First-principles data

We ran r²SCAN on Ti2Pt2GaSb (space group I-42d) and found that its highest phonon frequency is 292 cm-1, its highest longitudinal phonon frequency at gamma is 291 cm-1, its mean phonon frequency is 176 cm-1, its Debye temperature of the mean phonon frequency is 337 K, its widest phonon gap is 22 cm-1 and its zero point energy is 32.7 meV/atom.
When electron carriers in chalcopyrite MgGeAs2 is calculated with HSE06 + SOC, the Seebeck coefficient at 900 K (doping 1e+18 per cm³) is -537 μV/K, the Seebeck coefficient at 900 K (doping 1e+19 per cm³) is -360 μV/K, the Seebeck coefficient at 900 K (doping 1e+20 per cm³) is -245 μV/K and the Seebeck coefficient at 900 K (doping 1e+21 per cm³) is -134 μV/K.
We ran r²SCAN on ZrTi2N (space group Cmmm) and found that its superconducting temperature at other mu star (0.10) is 0.00 K and its superconducting temperature at other mu star (0.16) is 0.00 K.
When Ba2IrO4 (space group I4_1/acd) (at 300 K) is calculated with r²SCAN, the frequency below which heat is carried (50%) is 61 cm-1 and the frequency below which heat is carried (90%) is 240 cm-1.
When ordered In0.75Ga0.25Sb (space group P-43m) is calculated with r2SCAN+rVV10, the vibrational free energy (50 K) is 22 meV/atom, the vibrational free energy (100 K) is 15 meV/atom, the vibrational free energy (200 K) is -12 meV/atom, the vibrational free energy (298 K) is -51 meV/atom, the vibrational free energy (600 K) is -213 meV/atom and the vibrational free energy (1000 K) is -488 meV/atom.
When CsEuSiS4 (space group P212121) (at 600 K) is calculated with r2SCAN+rVV10, the frequency below which heat is carried (50%) is 30 cm-1 and the frequency below which heat is carried (90%) is 58 cm-1.
We ran r2SCAN + SOC on electrons in Mg2CdZn2Te5 (space group I-4m2) and found that its Seebeck coefficient at 900 K (doping 1e+18 per cm³) is -413 μV/K, its Seebeck coefficient at 900 K (doping 1e+19 per cm³) is -226 μV/K and its Seebeck coefficient at 900 K (doping 1e+20 per cm³) is -111 μV/K.
We ran r2SCAN + SOC on electrons in SrInAlTe4 (space group P4/nbm) (remark: The undoped crystal's own electrons and holes change the coefficient by 10 μV/K or more up to 10¹⁸ per cm³ at 900 K, and the second set's often at heavier doping and lower temperature too. Those values hang on the gap, and on giving electrons and holes the same relaxation time. r2SCAN usually makes a gap too narrow. HSE06 gives these bands a gap of 1.27 eV) and found that its highest power factor over relaxation time (300 K) is 5.1 ×10¹⁰ W/(m K² s), its highest power factor over relaxation time (600 K) is 17 ×10¹⁰ W/(m K² s) and its highest power factor over relaxation time (900 K) is 30 ×10¹⁰ W/(m K² s).
When CsAsF4 (space group P2_1) is calculated with r²SCAN, the largest longitudinal e is 0.23 C/m², the largest longitudinal d is 12.1 pC/N, the largest shear d is 21.5 pC/N, the size of hydrostatic d is 5.3 pC/N, the largest longitudinal g is 233 mV m/N and the largest thickness coupling k2 is 5.3 %.
Experiment gives LiInW2O8 (C2/c) a volume of 11.47 Å³/atom (293 K, diffraction). When LiInW2O8 (space group C2/c) is calculated with r²SCAN, the volume is 11.5 Å³ per atom.
We ran r2SCAN+rVV10 on TlErP2Se6 (space group P2_1) and found that its mean phonon frequency (Tl) is 44 cm-1, its mean phonon frequency (Er) is 93 cm-1, its mean phonon frequency (P) is 379 cm-1 and its mean phonon frequency (Se) is 137 cm-1.
When electron carriers in YO(NO3) (space group Pcca) is calculated with r2SCAN + SOC (remark: The electrons are so heavy that they may hop rather than move in bands, which the calculation assumes), the Seebeck coefficient at 600 K (doping 1e+18 per cm³) is -829 μV/K, the Seebeck coefficient at 600 K (doping 1e+19 per cm³) is -631 μV/K, the Seebeck coefficient at 600 K (doping 1e+20 per cm³) is -432 μV/K and the Seebeck coefficient at 600 K (doping 1e+21 per cm³) is -232 μV/K.
We ran r²SCAN on Ba4Nb2WO12 (space group R3m) (at 600 K) and found that its frequency below which heat is carried in 100 nm grains (50%) is 58 cm-1 and its frequency below which heat is carried in 100 nm grains (90%) is 324 cm-1.
When holes in RbSb2 (space group C2/m) is calculated with HSE06 + SOC, the Seebeck coefficient at 600 K (doping 1e+18 per cm³) is 535 μV/K, the Seebeck coefficient at 600 K (doping 1e+19 per cm³) is 339 μV/K, the Seebeck coefficient at 600 K (doping 1e+20 per cm³) is 159 μV/K and the Seebeck coefficient at 600 K (doping 1e+21 per cm³) is 45 μV/K.
We ran r²SCAN on BaCaSn (space group Pnma) and found that its rms displacement along one axis at 298 K (Ba) is 0.127 Å, its rms displacement along one axis at 298 K (Ca) is 0.118 Å and its rms displacement along one axis at 298 K (Sn) is 0.110 Å.
When p-type transport in MgInF5 (space group C2/c) is calculated with r2SCAN + SOC (remark: The holes are so heavy that they may hop rather than move in bands, which the calculation assumes), the Seebeck coefficient at 300 K (doping 1e+18 per cm³) is 764 μV/K, the Seebeck coefficient at 300 K (doping 1e+19 per cm³) is 565 μV/K, the Seebeck coefficient at 300 K (doping 1e+20 per cm³) is 369 μV/K and the Seebeck coefficient at 300 K (doping 1e+21 per cm³) is 182 μV/K.
We ran r2SCAN+U on Mn2ZrSnO6 (space group R3) (at 600 K) and found that its frequency below which heat is carried in 100 nm grains (50%) is 80 cm-1 and its frequency below which heat is carried in 100 nm grains (90%) is 238 cm-1.
We ran r2SCAN+U on MgNi2AsO6 (space group P1) and found that its vibrational free energy (50 K) is 76 meV/atom, its vibrational free energy (100 K) is 76 meV/atom, its vibrational free energy (200 K) is 70 meV/atom, its vibrational free energy (298 K) is 58 meV/atom, its vibrational free energy (600 K) is -12 meV/atom and its vibrational free energy (1000 K) is -160 meV/atom.
We ran HSE06 + SOC on erniggliite (Tl2SnAs2S6) and found that its undoped Seebeck coefficient with scattering by density of states (900 K) is -884 μV/K.
We ran r²SCAN on NaLiNb2O4 (space group P-3m1) and found that its isochoric specific heat at 298 K is 0.538 J/(g K).
We ran r²SCAN on KSbO2 (space group C2/c) and found that its static dielectric constant is 10.0.
We ran r²SCAN on Mn2VS4 (space group P-1) (at 600 K) and found that its frequency below which heat is carried in 100 nm grains (50%) is 72 cm-1 and its frequency below which heat is carried in 100 nm grains (90%) is 165 cm-1.
We ran HSE06 + SOC on p-type transport in Ag2SnF6 (space group P4_2/mnm) (remark: The holes are so heavy that they may hop rather than move in bands, which the calculation assumes) and found that its highest power factor over relaxation time (300 K) is 15 ×10¹⁰ W/(m K² s), its highest power factor over relaxation time (600 K) is 16 ×10¹⁰ W/(m K² s) and its highest power factor over relaxation time (900 K) is 14 ×10¹⁰ W/(m K² s).
When ternary skutterudite Ge3Ir2S3 is calculated with r²SCAN, the electron Frohlich coupling is 0.840, the electron polaron binding is 25 meV, the electron polaron mass is 2.3 m_e, the hole Frohlich coupling is 0.234, the hole polaron binding is 6.8 meV and the hole polaron mass is 0.21 m_e.